First-principles data

formula & symmetry & theory & remark & result & measured \\
\hline
rutile-type PdF2 & - & DFT-HSE06 & - & energy of formation -1.4 eV/atom & formation enthalpy = -495 kJ/mol (at 298 K, by solution calorimetry) \\
monoclinic NbTe2I2 & C2/m, monoclinic & r2SCAN+rVV10 & - & density 6.04 g/cm³; energy above competing phases 22 meV/atom; cohesive energy 3.41 eV/atom & - \\
orthorhombic Li2MgSiO4 & Imma, orthorhombic & r2SCAN+U & - & net moment 0.0 μB/atom & - \\
YHfFe4 & F-43m & DFT-r2SCAN & - & volume 15 Å³/atom & - \\
monoclinic NaFe(AsO4)(OH) & Cc, monoclinic & r2SCAN+U & - & volume 11 Å³/atom & - \\
cubic Cu3VTe4 & P-43m, cubic & DFT-PBE & - & density 5.92 g/cm³; energy above competing phases -88 meV/atom; cohesive energy 3.44 eV/atom & - \\
GeAsH & P3m1 & r2SCAN+rVV10 & - & volume 20 Å³/atom & - \\
orthorhombic Li3MnO4 & Pmn21, orthorhombic & DFT-PBE & - & computed least direct gap 1.59 eV & - \\
Ba2LaTaO6 & I4/m & DFT-HSE06 & - & computed least direct gap 5.22 eV & - \\
hexagonal HgSe & P63/mmc, hexagonal & DFT-PBE & - & computed band gap 0.0 eV & HgSe (F-43m): band gap = 0.0 eV (zero-gap material) \\
monoclinic As4S7 & Cm, monoclinic & r2SCAN+D4 & - & volume 29 Å³/atom & - \\
orthorhombic MnTeO3 & Pnma, orthorhombic & r2SCAN+U+rVV10 & - & density 5.93 g/cm³ & - \\
monoclinic Rb2MnO3 & C2/c, monoclinic & r2SCAN+U & - & volume 17 Å³/atom & - \\
tetragonal La5V4N10 & I4/mmm, tetragonal & DFT-PBE & - & net moment 0.0 μB/atom & - \\
NaCaCrF6 & P6322 & r2SCAN+U & the magnetic order is undecided & largest atomic moment 2.41 μB; magnetisation 0.29 T; lead of parallel spins over the best other order 0.0 meV per magnetic atom & - \\
LiGaH4 & Imma & DFT-r2SCAN & - & density 2.17 g/cm³; cohesive energy 2.42 eV/atom & - \\